Simulation summary

We ran DFT (PBEsol) on RbCsY2Se4 in P-6m2 and found that its cell volume per atom is 30 Å^3/atom.

When SnGe3 in R3m ((0001) in-plane biaxial strain of +1.5%) is calculated with GFN1-xTB (tight binding), the cell volume per atom is 27 Å^3/atom.

We ran DFT (r2SCAN) on HgZn3S4 in Cm (at 0.5 GPa) and found that its cell volume per atom is 21 Å^3/atom.

When Ba2NiZn in R3m is calculated with hybrid DFT (HSE06), the cell volume per atom is 36 Å^3/atom.

We ran PET-MAD-S 1.6 (machine-learned potential) on Na2InYIBr5 in P1 and found that its cell volume per atom is 35 Å^3/atom.

When InGa2AsSb2 in P3m1 is calculated with DFT (PBEsol), the cell volume per atom is 29 Å^3/atom.

When AgI3 in R-3m is calculated with DFT (PBEsol), the cell volume per atom is 38 Å^3/atom.

When InGa5BSb7 in R3m is calculated with DFT (PBEsol), the cell volume per atom is 28 Å^3/atom.

We ran rVV10 on C2BrNO in P-1 and found that its cell volume per atom is 18 Å^3/atom.

We ran vdW-DF3-opt1 on B3P2Sb in P-4m2 and found that its cell volume per atom is 14 Å^3/atom.

When MgGdSc2Pt2 in C2/m is calculated with MACE-MPA-0 (machine-learned potential), the cell volume per atom is 21 Å^3/atom.

We ran hybrid DFT (HSE06) on beta-Mg2P2O7 in C2/m and found that its cell volume per atom is 11 Å^3/atom. As measured, it has a volume of 10.69 Å³/atom (diffraction).